Calculated properties

W3Ta (space group Cmmm) | LDA | mean atomic volume: 16 Å3/atom
nickeline (nickel monoarsenide), P = 4 GPa | LDA | mean atomic volume: 13 Å3/atom; vs observed: NiAs (P63/mmc) at ambient pressure: volume 14.07 Å³/atom (diffraction)
Hf3ZrN4 (space group P-6m2) | optB88-vdW | mean atomic volume: 12 Å3/atom
CaSi2 (space group I41/amd) | PBEsol | mean atomic volume: 20 Å3/atom; vs observed: CaSi2 (P-3m1): volume 22.25 Å³/atom (diffraction)